First-principles data

We ran r2SCAN+U on Be2CrF7 (R-3) and found that its density is 2.59 g/cm3 and its energy above the convex hull of competing phases is 13 meV/atom.

When AgOsBr6 (R-3) is calculated with r2SCAN+rVV10, the maximum magnetic moment on an individual atom is 1.51 μB, the μ_0M_s is 0.00 T and the energy gain of the FM state over the most stable alternative spin configuration is -48 meV per magnetic atom.

When caesium perchlorate (CsClO4) (P21/m) is calculated with HSE06 hybrid DFT, the calculated minimum vertical gap between the valence and conduction bands is 7.73 eV.

We ran r2SCAN+U on LaMn3Cr4O12 (Im-3) and found that its atomic volume is 10 Å³ per atom.

We ran r2SCAN meta-GGA on BaMg2Cu2Sn2 (R-3m) and found that its formation energy is -0.2 eV atom⁻¹.

When NaTl4Te2I (I4/mcm) is calculated with r2SCAN+rVV10, the calculated E_g is 0.5 eV.

We ran r2SCAN+U on BaCo2O4 (I-4) and found that its calculated minimum vertical gap between the valence and conduction bands is 1.19 eV.

We ran PBEsol+DMFT at 600 K, paramagnetic on MoKrI3 (P63/mmc) (double counting: following, kelvin: 600) and found that its charge gap of the paramagnetic DMFT solution is 0.0 eV, its largest long-lived local moment along one axis in paramagnetic DMFT is 2.4 μB and its largest equal-time local moment along one axis in DMFT is 2.75 μB.

When KMgAs (P4/nmm) is calculated with HSE06 hybrid DFT, the calculated E_g is 2.0 eV.

We ran r2SCAN meta-GGA on Na3Nb4O8 (P-6m2) and found that its density is 5.37 g/cm3, its cohesive energy is 5.97 eV atom⁻¹ and its N(E_F) is 0.12 per eV per atom.

When GeWO3 (C2/m) is calculated with r2SCAN+rVV10, the formation energy is -1.7 eV atom⁻¹.

We ran r2SCAN+rVV10 on beta-bismuth sesquioxide and found that its density is 9.25 g/cm3, its energy above the convex hull of competing phases is 13 meV/atom and its cohesive energy is 4.06 eV atom⁻¹. Experimentally, Bi2O3 (P-421c) has a density of 9.17 g/cm³ (β, metastable phase). Experimentally, Bi2O3 (P21/c) has a cohesive energy of 3.61 eV per atom (heats of formation).

We ran r2SCAN meta-GGA on CaTi2O5 (C2/m) and found that its density is 3.98 g/cm3, its energy above the convex hull of competing phases is 154 meV/atom and its cohesive energy is 6.46 eV atom⁻¹.

When tetrasodium silicate (Na4SiO4) (P-1) is calculated with r2SCAN meta-GGA, the atomic volume is 13 Å³ per atom. When it is measured, the volume is 12.71 Å³/atom (diffraction).

We ran DFT (PBE) on SrRhSn2 (Cmcm) and found that its formation energy is -0.6 eV atom⁻¹.

We ran HSEsol on NaGeCl3 (P63) and found that its atomic volume is 28 Å³ per atom.

When SrBeCm2O5 (C2) is calculated with r2SCAN meta-GGA, the maximum magnetic moment on an individual atom is 6.48 μB, the μ_0M_s is 0.00 T and the energy gain of the FM state over the most stable alternative spin configuration is -18 meV per magnetic atom.

We ran HSE06 hybrid DFT on CsBaAuC4 (I4mm) and found that its net magnetic moment μ is 0.0 μB per atom.

We ran r2SCAN meta-GGA on CaCo2O6 (P-31m) and found that its density is 4.19 g/cm3, its energy above the convex hull of competing phases is 98 meV/atom, its cohesive energy is 4.60 eV atom⁻¹ and its N(E_F) is 0.71 per eV per atom.

When TcOCl2·2H2O (C2/m) is calculated with r2SCAN+rVV10, the calculated E_g is 0.0 eV.

When Al2UO6 (P-31m) is calculated with r2SCAN+U, the calculated E_g is 1.8 eV.

We ran r2SCAN meta-GGA on SrAu2F8 (I4/m) and found that its density is 5.65 g/cm3, its energy above the convex hull of competing phases is 44 meV/atom and its cohesive energy is 3.47 eV atom⁻¹.

We ran r2SCAN meta-GGA on Fe3GaO6 (Pc) and found that its net magnetic moment μ is 0.0 μB per atom.

When Cs2CuInCl6 (Cmcm) is calculated with r2SCAN+rVV10, the formation energy is -1.7 eV atom⁻¹.